First-principles data

Q: What does r2SCAN+U give for AgMo2O2(PO4)(P2O7) (space group P21/c)?
A: The calculated Eg is 2.20 eV.

Task: estimate the r²SCAN result for Al1 O4 Sb1 Sr1 (space group Pnma, #62).
Answer: net magnetic moment μ 0.00 Bohr magnetons per atom

Task: estimate the G₀W₀@r2SCAN result for Al1 Li1 Mg2 Te4 (space group I-42m, #121).
Answer: calculated difference between the direct and fundamental G0W0 band gaps without excitonic effects 0.00 eV

Q: What does r²SCAN give for In3 N5 Y2 (space group R3m, #160)?
A: The cell volume per atom is 15.4 Å³ per atom.

Q: What does r²SCAN give for Mo2 N3 Y1 (space group P-62m, #189)?
A: The cell volume per atom is 14.8 Å³ per atom.

Task: estimate the r2SCAN+U result for Fe6AlTi4O16(AsO4) (space group C2).
Answer: maximal altermagnetic spin-splitting energy 0.35 eV, average altermagnetic spin splitting 0.140 eV and energy gain of the most stable altermagnetic configuration over the lowest non-altermagnetic one 1.4 meV per magnetic atom

Task: estimate the r²SCAN result for Cu1 Mo1 Ru2 (space group P4/mmm, #123).
Answer: D_calc 11.05 g/cc, cohesive energy of the solid 5.37 eV per atom and total DOS at the Fermi energy 0.599 per eV per atom

Q: What does a learned potential, on a structure that the potential relaxed and DFT didn't give for HfCu (space group P4/nmm)?
A: The volume after relaxation with a machine-learning interatomic potential instead of DFT is 16.82 Å³ per atom, the MLFF formation energy E_form of the MLFF-optimised structure without DFT re-optimisation is -0.144 eV per atom and the energy relative to competing phases from a machine-learning potential, on a geometry optimized with the potential but not with DFT is -5 meV atom⁻¹.

Task: estimate the r²SCAN result for Al2 Ca1 F8 (space group P21/m, #11).
Answer: calculated Eg 7.98 eV

Q: What does r2SCAN+rVV10 give for Zn3SnSe5 (space group P3m1)?
A: The cell volume per atom is 23.8 Å³ per atom.

Q: What does r2SCAN+rVV10 give for Cu3 Sn1 Te4 (space group I-42m, #121) (NSP calculation)?
A: The cell volume per atom is 27.1 Å³ per atom.

Task: estimate the PBEsol result for Ge1 Li1 Mg1 Nb1 O6 (space group R3, #146).
Answer: net magnetic moment μ 0.00 Bohr magnetons per atom

Q: What does r²SCAN give for Cu2ZnMn(AsO4)2 (space group C2/m)?
A: The D_calc is 5.50 g/cc, the formation energy with respect to competing phases is 85 meV atom⁻¹ and the cohesive energy of the solid is 4.21 eV per atom.

Task: estimate the r²SCAN result for Cu3 O6 Y1 (space group Ia-3, #206).
Answer: calculated Eg 0.17 eV

Q: What does r²SCAN give for F2 Li4 O1 (space group R-3m, #166)?
A: The net magnetic moment μ is 0.00 Bohr magnetons per atom.

Task: estimate the r2SCAN+rVV10 result for ordered NiSe0.5S0.5 (space group Pbcm, #57).
Answer: largest local moment 1.17 Bohr magnetons and μ_0M_s 0.00 T

Task: estimate the r²SCAN result for the (110) Cr2 Ga1 Sn2 V3 surface (space group I4/m, #87).
Answer: work function 4.25 eV

Task: estimate the r²SCAN result for Al1 K1 Si1 (space group P4/nmm, #129).
Answer: D_calc 2.10 g/cc, formation energy with respect to competing phases -60 meV atom⁻¹, cohesive energy of the solid 3.19 eV per atom and total DOS at the Fermi energy 0.15 per eV per atom

Task: estimate the r2SCAN+U+rVV10 result for 2H-CuInO2 (space group P63/mmc).
Answer: rigidity modulus 38 GPa and Young's modulus (Y) 104 GPa

Task: estimate the r²SCAN result for the (112) surface of K5TbCu8F32 (space group P422) (remark: perhaps lowered by a distortion).
Answer: surface energy 0.63 J m⁻²

Q: What does r²SCAN give for the (221) O1 Sr1 surface (space group Pm-3m, #221)?
A: The ionization potential (IP) is 2.70 eV.

Q: What does r2SCAN+U give for Cr2 Ni1 O6 Zr1 (space group P-3m1, #164) (remark: the magnetic order is undecided)?
A: The net magnetic moment μ is 0.80 Bohr magnetons per atom.

Q: What does HSE06 give for As16O41 (space group C2)?
A: The calculated Eg is 3.07 eV.

Task: estimate the HSE06 result for Be1 Fe1 S2 (space group R3m, #160).
Answer: calculated lowest direct bandgap 2.68 eV

Q: What does r²SCAN give for Ga1 Ge1 Mn2 (space group I4mm, #107)?
A: The net magnetic moment μ is 0.01 Bohr magnetons per atom.

Task: estimate the r2SCAN+DMFT at 600 K with a fixed double counting result for CrFeP (space group P-62m) (double counting: fixed, bands: r2scan, kelvin: 600).
Answer: percentage of magnetic-ion-derived states at the poorer edge of the DMFT gap Eg, reported as 0 if Eg is zero or set by a wide band 0.00 %

Q: What does r²SCAN give for the (10-1) Co1 Si1 surface (space group P21/c, #14) (NSP calculation)?
A: The surface energy is 1.96 J m⁻².

Q: What does HSE06 give for rhombohedral HoOF (remark: 4f levels left out)?
A: The calculated Eg is 6.79 eV.

Q: What does r²SCAN give for the (100) B6 Ga1 Mn22 surface (space group Fm-3m, #225)?
A: The surface energy is 2.32 J m⁻².

Q: What does PBEsol+DMFT at 600 K with U = 5.2 eV and a fixed double counting, paramagnetic give for Pd3 V2 (space group Immm, #71) (u: 5.2, double counting: fixed, bands: pbesol, kelvin: 600)?
A: The DMFT-calculated electronic gap of the paramagnet is 0.0 eV, the mass renormalisation factor within DMFT is 2.04, the Sommerfeld coefficient γ per formula unit from DMFT is 28.7 mJ/(mol K²), the largest PM-state long-lived site magnetic moment along one axis calculated with DMFT is 1.15 Bohr magnetons and the largest equal-time local moment along one axis in DMFT is 2.28 Bohr magnetons.

Q: What does r²SCAN give for TaW2N5 (space group Pca21)?
A: The calculated Eg is 1.40 eV.

Task: estimate the r2SCANh result for Bi2 O3 (space group I213, #199).
Answer: cell volume per atom 23.6 Å³ per atom
Experiment gives Bi2 O3 (P-421c) a volume of 16.91 Å³/atom (diffraction).